HSE06 predicts that NaK2OCl (P4/mbm) has a calculated energy band gap of 2.70 eV.
HSE06 predicts that CdB₂SiO₆ (R3̄) (at the lattice parameters of CdB₂GeO₆) has a calculated energy band gap of 5.52 eV.
HSE06 gives Sr₂MnO₃ (Immm) (-1% uniaxial strain parallel to [010]) a calculated energy band gap of 0.00 eV.
MS2 predicts that MgIrCuAl (F4̄3m) has a calculated energy band gap of 0.00 eV.
r2SCAN+D3(BJ) predicts that InGaS₂Se (Cmc2₁) (-2.25% uniaxial strain parallel to [010]) has a calculated energy band gap of 1.87 eV.
GW (G0W0@r2SCAN) gives GaBNP (Pmc2₁) a calculated energy band gap of 1.44 eV.
HSE06 predicts that Li₄ZnN₂ (R3̄m) has a calculated energy band gap of 2.03 eV.
Experiment gives unstrained Cu3PSe4 (Pmn21) a band gap of 1.35 eV (optical band gap). HSE06 predicts that Cu3PSe4 (P-43m) (+1% biaxial strain in the (001) plane, other dimensions held) (remark: doubtful) has a calculated energy band gap of 0.32 eV.